C6N4 (P21/c)
functional: HSE06+D3
calculated Eg: 3.26 eV

Ti2MoS4Se2 (Cm)
functional: HSE06+D3(BJ)
calculated Eg: 0.00 eV

HfW2O8 (P-3m1), +1% equibiaxial strain in (0001)
functional: HSE06+D3(BJ)
calculated Eg: 5.10 eV

SrIr2In9 (P6/mmm), -1.2% biaxial strain in the (11-20) plane
functional: DFT-LDA
calculated Eg: 0.00 eV

TaTiW2Mo2 (I4/mmm)
functional: DFT (PBEsol)
calculated Eg: 0.00 eV

MnRe2O8 (P-3m1), +0.5% equibiaxial strain in (0001)
functional: r²SCAN+rVV10
remark: not the ground state
calculated Eg: 2.00 eV

C7H12Cl6N6O6 (C2), at a pressure of 2 GPa
functional: HSE06+D3(BJ)
calculated Eg: 5.41 eV

HfZr2STe5 (Cm), -1% equibiaxial strain in (001)
functional: HSE06+D3(BJ)
calculated Eg: 0.00 eV

Hf3WO8 (P-4m2)
functional: hybrid DFT (HSE06)
calculated Eg: 0.00 eV

Cs3InF4 (R3m)
functional: DFT (PBEsol)
calculated Eg: 3.16 eV

CrV3P4 (Pm), +2% biaxial (001) strain at constant perpendicular cell length
functional: DFT (PBEsol)
calculated Eg: 0.00 eV

CO2 (P42/mnm)
functional: GW (G0W0@r²SCAN)
calculated Eg: 10.62 eV

LiRhSe2 (P-3m1), at a pressure of 8 GPa
functional: WC
remark: doubtful: the gap is so narrow that the bands may be crossed or inverted
calculated Eg: 0.13 eV

MgTiHgGa (Pmmm)
functional: DFT (PBEsol)
calculated Eg: 0.00 eV

PbZn3Se3Te (Imm2), lattice parameters set to CdZn3Se3Te values
functional: hybrid DFT (HSE06)
calculated Eg: 0.66 eV

alpha-GeS, +1.8% [100]/[010] shear strain
functional: vdW-DF2
calculated Eg: 1.59 eV
experiment: unstrained GeS (orthorhombic, Pnma): band gap 1.65 eV (direct)

ZrGeO4 (I41/amd)
functional: hybrid DFT (HSE06)
calculated Eg: 6.24 eV

Ru5Co3PtNi (P4mm), lattice parameters set to Fe5Co3PtNi values
functional: DFT-LDA
calculated Eg: 0.00 eV

HfSn3O8 (P422)
functional: hybrid DFT (HSE06)
calculated Eg: 3.20 eV

orthorhombic SnSe (Pnma), +3.38% [010]/[001] shear strain
functional: hybrid DFT (HSE06)
calculated Eg: 1.09 eV
experiment: unstrained SnSe (Pnma): band gap 0.85 eV (300 K, infrared absorption edge)

PF3 (Ama2), at a pressure of 2 GPa
functional: GW (G0W0@r²SCAN)
calculated Eg: 9.99 eV

AuNi4In (Cmmm)
functional: HSEsol
remark: doubtful: it relaxed to a cell whose proportions differ from the given one's by over 8%
calculated Eg: 0.00 eV

ZrSnSe2S2 (P-4), +2.4% equibiaxial strain in (110)
functional: DFT (PBEsol)
calculated Eg: 0.87 eV

ScZr2Rh4Zn (R-3m), +3% biaxial (11-20) strain at constant perpendicular cell length
functional: DFT (r2SCAN)
calculated Eg: 0.00 eV